First-principles data

Task: estimate the DFT-PBEsol result for Mn4FePtNi4 in P4mm (+1.6% biaxial strain in the (001) plane).
Answer: total magnetic moment per atom 1.9 μB per atom

Task: estimate the DFT (LDA) result for Al5Mn2Mo in I4/mmm.
Answer: total magnetic moment per atom 0.5 μB per atom

Task: estimate the DFT-r2SCAN result for Se4Te2VW2 in P3m1 (lattice parameters set to TaW2Se4Te2 values).
Answer: total magnetic moment per atom 0.1 μB per atom

Task: estimate the DFT-r2SCAN result for AlCuZr in Imma (remark: doubtful: two programs disagree under PBEsol).
Answer: total magnetic moment per atom 0.3 μB per atom

Task: estimate the mBEEF result for CoPd3 in P6_3/mmc (biaxial ε∥ = -0.75%, (0001) plane).
Answer: total magnetic moment per atom 0.8 μB per atom
In the lab, unstrained CoPd3 (alloy, Fm-3m) shows a saturation moment per atom of 0.85 μB (magnetic induction).

Q: What does PBEsol+SOC give for Fe2NNiZn in P4/mmm?
A: The total magnetic moment per atom is 0.7 μB per atom.

Q: What does DFT-r2SCAN give for Ba2O3V in C2/m?
A: The total magnetic moment per atom is 0.0 μB per atom.

Q: What does DFT-r2SCAN give for Co4Fe4NiPt in Amm2 (ε_[001] = -3%, uniaxial)?
A: The total magnetic moment per atom is 1.9 μB per atom.

Task: estimate the MGGAC result for CuMo2O8Zn in P-1.
Answer: total magnetic moment per atom 0.1 μB per atom

Task: estimate the DFT-HSE06 result for Cs2I6LiV in P-3m1 (ε_[0001] = +1%, uniaxial).
Answer: total magnetic moment per atom 0.2 μB per atom

Q: What does DFT (LDA) give for FeH4Na2 in Fmmm (120° spin spiral)?
A: The total magnetic moment per atom is 0.0 μB per atom.

Q: What does MVS give for Ba2Fe2N3Na in C2/c?
A: The total magnetic moment per atom is 0.0 μB per atom.

Q: What does MS-PBEl give for Fe3Ni4W in I4/mmm?
A: The total magnetic moment per atom is 1.1 μB per atom.

Task: estimate the r2SCAN-L result for BaCaMnO4 in I4mm (ε_[001] = +1.5%, uniaxial).
Answer: total magnetic moment per atom 0.0 μB per atom

Q: What does DFT-HSE06 give for Ag2F8RhSr in I-4m2 (P = 8 GPa)?
A: The total magnetic moment per atom is 0.1 μB per atom.

Task: estimate the DFT-HSE06 result for Co2Sc in Fd-3m (lattice parameters set to UCo2 values).
Answer: total magnetic moment per atom 0.7 μB per atom

Q: What does DFT-HSE06 give for CoFeIn in I4mm?
A: The total magnetic moment per atom is 1.6 μB per atom.

Q: What does optB86b-vdW give for O6PbTi2Zr in Fm-3m (P = 8 GPa) (remark: doubtful)?
A: The total magnetic moment per atom is 0.1 μB per atom.

Task: estimate the rev-vdW-DF2 result for CoMn2O4S2 in Cm (+1.6% axial strain along [010] at fixed cross-section).
Answer: total magnetic moment per atom 0.6 μB per atom

Task: estimate the DFT-r2SCAN result for wolframite NiO4W (biaxial ε∥ = +2%, (010) plane).
Answer: total magnetic moment per atom 0.3 μB per atom

Q: What does PBEsol+SOC give for B2 MnPd in Pm-3m (+1.2% biaxial strain in the (001) plane) (remark: not the ground state)?
A: The total magnetic moment per atom is 2.2 μB per atom.

Task: estimate the MS-PBEl result for Ag3F7V in Cm.
Answer: total magnetic moment per atom 0.1 μB per atom

Q: What does SCAN give for CrCs2F6K in Fm-3m?
A: The total magnetic moment per atom is 0.3 μB per atom.

Task: estimate the optB88-vdW result for FeHf4Ir3 in I4/mmm.
Answer: total magnetic moment per atom 0.2 μB per atom